According to r2SCAN+rVV10, CsSe₃TbZn in Cmcm has an atomic volume of 29.7 Å³ per atom. Experiment gives it a volume of 29.93 Å³/atom (153 K, diffraction).